DFT results

formula	space group	experiment	theory	volume per atom [Å³/atom]
bcc In	-	In (I4/mmm): volume 26.02 Å³/atom (diffraction)	CHGNet 0.3.0 (machine-learned potential)	28
Li3NbTeS3	R3m	-	PBE	30
VTaAl2O8	I-4, No. 82	-	PET-OMAD-S+D3(BJ) (machine-learned potential)	9
Ni2HfSi2	I4/mmm, No. 139	-	PBE	14